Computed values

At the hybrid DFT (HSE06) level, KBiHf2O6 in Amm2, orthorhombic (under biaxial strain of +2.4% in the (001) plane) shows a calculated smallest direct gap of 4.992 eV.

According to PBE+U, K6Mn2O7 in P21/c, monoclinic has a volume of 19.1 Å³ per atom.

At the PET-OMat-S (machine-learned potential) level, rhombohedral double perovskite Ba2LaIrO6 (under biaxial strain of +2.4% in the (0001) plane) shows a volume of 16.5 Å³ per atom.

At the BLYP level, MgCdTe2 in R3m, rhombohedral shows a volume of 37.7 Å³ per atom.

At the PW91 level, Zn3Bi2 in Pn-3m, cubic (remark: doubtful) shows a density of states within about 0.2 eV of the Fermi energy of 0.314 states/eV per atom.

At the r2SCAN+D4 level, Ga5PSb4 in P4/mmm (remark: doubtful) shows a density of states within about 0.2 eV of the Fermi energy of 0.447 states/eV per atom.

According to DFT (PBEsol), CoAg3 in Pmm2, orthorhombic has a density of states within about 0.2 eV of the Fermi energy of 0.981 states/eV per atom, an average Fermi velocity of 2.619 10⁵ m/s, a near-EF spin polarization of -71.67 % and a maximum local spin moment of 1.719 μ_B.

According to DFT (r2SCAN), CsO3Cl in R3m has a calculated smallest direct gap of 5.786 eV.

According to WC, IrAl3Cu2 in P4mm, tetragonal (1.5 GPa) has a calculated VBM–CBM gap of 0.00 eV.

According to HSE06@PBE, SnSSe in P63mc, hexagonal has a calculated smallest direct gap of 1.747 eV.

According to DFT (LDA), SnSi7 in R3m has a volume of 21.5 Å³ per atom.

At the DFT (LDA) level, LiBGeO4 in I-4, tetragonal shows a calculated VBM–CBM gap of 4.70 eV.

At the rVV10 level, stannous oxide in Pmn21, orthorhombic shows a volume of 19.7 Å³ per atom. Measurements on SnO (P4/nmm) find a volume of 17.48 Å³/atom (diffraction).

At the DFT (PBEsol) level, WMoO6 in P4cc, tetragonal (2.5 GPa) shows a volume of 13.0 Å³ per atom.

At the rev-vdW-DF2 level, hafnium ditelluride in Pa-3, cubic shows a Debye temperature from elastic constants of 197.2 K.

According to DFT (PBE), NaYOS in Pmm2 has a volume of 23.2 Å³ per atom.